{"compound": "SiO2 (silica)", "space_group": "P6_322", "system": "under +2.25% shear between [11-20] and [1-100]", "method": "HSE", "calculated band-gap energy [eV]": 7.29, "lab value": "unstrained SiO2 (phase not stated): band gap = 9.0 eV (300 K)"}
{"compound": "Cu2HgPbSe2Te2", "space_group": "Fmm2", "method": "GGA-PBEsol", "calculated band-gap energy [eV]": 0.00}
{"compound": "CoV2C", "space_group": "R3m", "method": "PBEsol+SOC", "calculated band-gap energy [eV]": 0.00}
{"compound": "InAgAuCa", "space_group": "F-43m", "method": "r2SCAN+SOC", "calculated band-gap energy [eV]": 0.00}
{"compound": "enargite-type copper thiophosphate", "method": "B3PW91", "calculated band-gap energy [eV]": 2.64}
{"compound": "SnAs2Se4", "space_group": "R-3m", "method": "HSE12", "calculated band-gap energy [eV]": 0.70}
{"compound": "L10 PtV", "system": "+2% [001] uniaxial strain", "method": "HSE", "calculated band-gap energy [eV]": 0.00}
{"compound": "O", "space_group": "P42/mnm", "system": "at 4.5 GPa", "method": "rVV10", "calculated band-gap energy [eV]": 0.00}
{"compound": "Ba2AuCu", "space_group": "P4/mmm", "method": "MS1", "calculated band-gap energy [eV]": 0.00}
{"compound": "RuSi (ruthenium monosilicide)", "space_group": "Immm", "method": "DFT-LDA", "calculated band-gap energy [eV]": 0.00, "lab value": "RuSi (P213): band gap = 0.31 eV (activated resistivity)"}
{"compound": "Sc3AlN4", "space_group": "R-3m", "system": "+2% biaxial strain in the (0001) plane", "method": "HSE", "calculated band-gap energy [eV]": 1.21}
{"compound": "Li3Tl2Br5", "space_group": "C2/m", "method": "HSE", "calculated band-gap energy [eV]": 4.00}